- trigonal Li2TeO3 in P321: MACE-MPA-0 (machine-learned potential) cell volume per atom 13.0 Å³/atom; vs experimental value: Li2TeO3 (C2/m): volume = 27.53 Å³/atom (diffraction)